1. Na₂Li₃CuO₄ in C2/m: HSE06 calculated least direct gap 3.14 eV
2. SrHfO3 in R-3c: HSE06 calculated least direct gap 5.79 eV [experimental value: SrHfO3 (Pnma): band gap 6.1 eV (film, spectroscopic ellipsometry)]
3. Mg₄CdS₅ in P3m1: HSEsol calculated least direct gap 2.70 eV, density 3.30 g/cm³, energy above competing phases 68 meV/atom
4. NaBiSnS₄ in P2/c: r2SCAN calculated least direct gap 1.76 eV
5. NaAg₄GaO₄ in C222₁: HSE06 calculated least direct gap 1.62 eV
6. CaZrF₆ in Ia3̄: r2SCAN0 calculated least direct gap 10.55 eV, density 3.68 g/cm³, energy above competing phases 73 meV/atom
7. MgB₂O₃F(OH) in P2₁/c: HSE06+D3 calculated least direct gap 7.79 eV, density 3.19 g/cm³, energy above competing phases 59 meV/atom
8. Mg(ClO₂)₂·6H₂O in P4₂/nmc: r2SCAN+rVV10 calculated least direct gap 3.71 eV
9. karrooite (MgTi₂O₅) in Cmcm: PBE calculated least direct gap 2.86 eV [experimental value: band gap 3.6 eV (298 K)]
10. AuVCl6 in P-1: HSE06 calculated least direct gap 0.94 eV
11. CsRbF₄ in I4₁/amd: PBE0 calculated least direct gap 5.39 eV, density 3.64 g/cm³, energy above competing phases 8 meV/atom
12. BHS in P213: HSE06 calculated least direct gap 4.72 eV
13. LuBiF₆ in P6̄: HSE06 calculated least direct gap 7.19 eV, density 7.33 g/cm³, energy above competing phases 29 meV/atom
14. NaReO₄ in I4̄: HSE06 calculated least direct gap 6.13 eV
15. Cu₂HgGeS₄ in Pc: HSE06 calculated least direct gap 1.24 eV [experimental value: Cu2HgGeS4 (high-temperature orthorhombic, Pmn21): band gap 1.6 eV]
16. Mn₃F₈ in C2/m: r2SCAN+U calculated least direct gap 1.15 eV